ε-Cu3Sn in Cmcm
functional: r2SCAN0
volume: 14.0 Å³/atom
expt.: volume 14.29 Å³/atom (293 K, diffraction)

Co3 Nb1 in P6$_3$mc
functional: revPBE+D3
formation energy: -0.12 eV/atom
expt.: Co3 Nb1 (phase not stated): formation enthalpy -14.1 kcal/mol (298 K)

rhombohedral BiI3 in R-3
functional: vdW-DF2
volume: 48.3 Å³/atom
expt.: volume 42.23 Å³/atom (diffraction)

B-type samarium(III) oxide
functional: RPBE
lattice constant a: 14.584 Å
lattice constant b: 3.650 Å
lattice constant c: 8.992 Å
cell angle β: 100.55 degrees
expt.: a = 14.16, b = 3.621, c = 8.84 Å (powder X-ray diffraction, on the paper's own axes)

rock-salt RbF in Fm-3m
functional: DFT-HSE06
lattice constant a: 5.691 Å
expt.: a = 5.64 Å (298 K)

Ba3 Ge1 S5 in Pnma
functional: DFT-PBEsol
lattice constant a: 11.864 Å
lattice constant b: 9.502 Å
lattice constant c: 8.519 Å
expt.: a = 12.053, b = 9.55, c = 8.598 Å (296 K, diffraction, on the paper's own axes)

Sr5Nb4O15 in P-3c1
functional: r2SCAN+rVV10
cohesive energy: 6.59 eV per atom

orthorhombic iodine in Cmce
functional: DFT-HSE06
volume: 49.1 Å³/atom
expt.: volume 42.63 Å³/atom (diffraction)

zinc selenite in Pbca
functional: revPBE
remark: it relaxed far from the starting structure
formation energy: -0.95 eV/atom
expt.: ZnSeO3 (α): formation enthalpy -636.8 kJ/mol (single crystal, 298.15 K, solution calorimetry)

Bi2Ge3O9 in P63/m
functional: PBE+D3
elastic constant C33: 73.9 GPa
elastic constant C44: 27.0 GPa
elastic constant C66: 41.0 GPa

rhombohedral chromium(III) bromide
functional: PBE+D3
remark: D3 may have made this false
formation energy: -0.81 eV/atom
expt.: formation enthalpy -433 kJ/mol (298 K)

ε-tellurium tetraiodide
functional: DFT-HSE06
remark: it relaxed far from the starting structure
lattice constant a: 23.385 Å
lattice constant c: 9.169 Å
expt.: a = 16.12, c = 11.2 Å (tetragonal, X-ray diffraction)

hexagonal lanthanum(III) oxide in P$\bar{3}$m1
functional: rVV10
theoretical band gap: 3.73 eV
expt.: band gap 6.0 eV (approximate)

stage-1 rubidium graphite
functional: r2SCAN+D3
formation energy: -0.04 eV/atom
expt.: formation enthalpy -11.6 kcal/mol, or -0.0559 eV/atom (298 K)

I4 S1 Tl6 in P4/mnc, geometry from r2SCAN plus rVV10 nonlocal correlation
functional: G0W0 from HSE06
theoretical least direct gap: 2.68 eV
expt.: band gap 2.04 eV

orthorhombic cesium lead tribromide
functional: DFT-r2SCAN
lattice constant a: 8.462 Å
lattice constant b: 11.821 Å
lattice constant c: 8.127 Å
expt.: a = 5.874 Å (perovskite, on the paper's own axes)

YIG garnet
functional: BLYP
magnetic moment: 0.25 μB/atom
expt.: saturation moment per atom 0.25 μB (garnet)

boron suboxide in R$\bar{3}$m
functional: revTPSS
formation energy: -0.69 eV/atom

potassium wolframate in C2/m
functional: r2SCAN+D4
formation energy: -2.38 eV/atom
expt.: formation enthalpy -2.2362 eV/atom

Ca(OH)2 in P-3m1
functional: AM05, Reuss's bound, as under hydrostatic pressure
bulk modulus: 25 GPa
expt.: bulk modulus 33 GPa

chalcopyrite LiInTe2 in I-42d, on the r2SCAN+rVV10 structure
functional: QSGW
theoretical band gap: 3.11 eV
expt.: band gap 1.46 eV (chalcopyrite)

Li3BO3 in P21/c
functional: PBE+D3
volume: 8.5 Å³/atom
expt.: volume 8.74 Å³/atom (diffraction)

szomolnokite (FeSO$_4$·H$_2$O) in C2/c
functional: AM05
volume: 10.3 Å³/atom
expt.: volume 10.12 Å³/atom (diffraction)

Pd1 Sc1 in Pm$\bar{3}$m
functional: PBE0
formation energy: -1.00 eV/atom
expt.: formation enthalpy -179 kJ/mol

Ga1 Ti2 in P6$_3$/mmc
functional: DFT-r2SCAN
cohesive energy: 4.52 eV per atom

chalcopyrite ZnGeP2 in I-42d
functional: r2SCANh
theoretical least direct gap: 2.09 eV
expt.: smallest direct gap 2.34 eV (chalcopyrite, 298 K, at Gamma)

Ba2Cu3O4Cl2 in I4/mmm
functional: LAK
spin moment of Cu: 0.69 μB
expt.: ordered moment 0.58 μB (for Cu, 5 K, neutron powder diffraction)

jamesonite Pb$_4$FeSb$_6$S$_{14}$
functional: DFT-HSE06
volume: 25.1 Å³/atom
expt.: volume 24.27 Å³/atom (296 K, diffraction)

tetragonal titanium beryllide
functional: LAK
volume: 8.6 Å³/atom

europium hexaboride in Pm$\bar{3}$m
functional: vdW-DF3-opt2
theoretical band gap: 0.00 eV

silver(I) molybdate in Fd$\bar{3}$m, at the r2SCAN geometry
functional: B3LYP
theoretical least direct gap: 3.95 eV
expt.: optical gap 3.38 eV (the highest of five samples, the lowest being 3.30 eV, at an unstated temperature, by diffuse reflectance, on a powder)

GdPd3 in Pm-3m
functional: optB88-vdW
remark: in its own antiferromagnetic order
magnetic moment: 0.00 μB/atom
expt.: saturation moment per atom 1.75 μB (cubic AuCu3 type, 1.8 K, isothermal magnetisation)